First-principles data

Within LDA, ScZrRhCu (F-43m) (under 6 GPa pressure) is found to have an atomic volume of 15.7 Å³ per atom. WPdPt (Cmcm) (+3.6% (100) biaxial strain) was studied in HSE06, where its N(E) within ~0.2 eV of E_F equals 0.515 states/eV per atom, its E_strained − E_unstrained equals 66.84 meV per atom and its average in-plane stress (tensile positive) equals 18.84 GPa. Within r²SCAN, In2Al2N3As (Pm) (-1% (001) biaxial strain) is found to have a lattice parameter a of 5.845 Å, a lattice constant b of 3.334 Å, a c of 6.221 Å, a density of 5.493 g cm⁻³, an average nearest-neighbour interatomic distance of 2.042 Å and a shortest Al–neighbor distance in the first coordination shell of 1.893 Å. PtAg2Cu (Cmmm) was studied in r²SCAN, where its E_form equals 0.03 eV/atom. YCuSn (P63mc) (on the lattice of YAuSn) was studied in r²SCAN, where its N(E) within ~0.2 eV of E_F equals 0.134 states/eV per atom. Within PBEsol, CaInAuAl (Cmc21) (remark: without LO-TO splitting) is found to have a highest Γ-point phonon frequency of 272 cm-1. Within r²SCAN+rVV10+SOC, NaYIn2Br6 (R3) ([0001]–[11-20] shear strain: +1.8%) is found to have a calculated smallest valence-to-conduction band gap at the same k-point of 3.457 eV. Within r²SCAN, Ru2Co2Ni (P2/m) (-3% (001) biaxial strain) is found to have a N(E) within ~0.2 eV of E_F of 1.023 states/eV per atom, a spin polarisation of the electronic states near the Fermi level of -25.86 %, a maximum site-projected spin moment of 2.035 Bohr magnetons, an E_strained − E_unstrained of 39.76 meV per atom and an average in-plane stress (tensile positive) of -18.46 GPa. Ti2CuIn (P4/mmm) was studied in PBEsol (remark: without LO-TO splitting), where its highest Γ-point phonon frequency equals 293 cm-1. Within PET-MAD-S 1.6 (machine-learned potential), alpha-SnS (Pnma) (-2.25% uniaxial strain along [010]) is found to have an atomic volume of 25.3 Å³ per atom. As measured, unstrained SnS (Pnma) has a volume of 24.54 Å³/atom (diffraction). Within HSE06, Nd2Ni2Ga (Immm) is found to have a net magnetization of 1.20 μB per atom. Within GW (G0W0@r²SCAN), 4H-SnS2 (P63mc) ([0001]–[1-100] shear strain: +1.8%) is found to have a calculated smallest valence-to-conduction band gap at the same k-point of 2.779 eV. Experimentally, unstrained SnS2 (CdI2 type, P-3m1) has a smallest direct gap of 2.88 eV (single crystal, forbidden direct transitions, optical absorption). Within EAM (force field), PtFe2Pd (P4/mmm) is found to have a highest Γ-point phonon frequency of the simulation cell of 250.2 cm-1. SrAuP (P-6m2) was studied in PBEsol, where its elastic stiffness constant C33 equals 89.14 GPa, its elastic stiffness constant C44 equals 34.26 GPa, its ν (Hill average) equals 0.267, its polycrystalline longitudinal elastic wave velocity v_l equals 4.027 km/s, its speed of sound (shear waves, polycrystal) equals 2.271 km/s and its Debye temperature from elastic wave velocities equals 266.5 K. MgGa2SiN4 (I-42m) (at 3 GPa) was studied in r²SCAN, where its lowest optical-branch frequency at the BZ center (negative for an imaginary mode) equals 214.4 cm-1, its average ε_∞ equals 4.745, its zero-frequency electronic refractive index (directional average) equals 2.178 and its optical anisotropy Δn (n_e − n_o) equals 0.017. Within PET-MAD-S 1.6+D3(BJ) (machine-learned potential), InAl4As4Sb (R3m) (remark: without LO-TO splitting) is found to have a highest Γ-point phonon frequency of 386 cm-1. La3As2P (P-3m1) was studied in r²SCAN, where its atomic volume equals 29.2 Å³ per atom. Within PBEsol, BeMg3SeTe3 (P3m1) is found to have an E_form of -0.74 eV/atom. Within r²SCAN-L, TiMoSi4C6 (Pmm2) is found to have a N(E) within ~0.4 eV of E_F of 0.250 states/eV per atom. TiSi2C3 (P3m1) (+1% biaxial strain in the (10-10) plane) was studied in PBEsol, where its atomic volume equals 11.3 Å³ per atom. SrLa2AlN (P4/mmm) was studied in OFR2, where its N(E) within ~0.2 eV of E_F equals 0.621 states/eV per atom. Within r²SCAN+D3(BJ), K2PBr5 (I4mm) is found to have a lowest optical-branch frequency at the BZ center (negative for an imaginary mode) of 19.31 cm-1, an average ε_∞ of 3.544, a zero-frequency electronic refractive index (directional average) of 1.883 and an optical anisotropy Δn (n_e − n_o) of -0.251. CuNiSi4 (R-3m) was studied in r²SCAN, where its E_form equals -0.04 eV/atom. In2AlP2As (P3m1) was studied in M06, where its calculated band gap E_g equals 2.08 eV.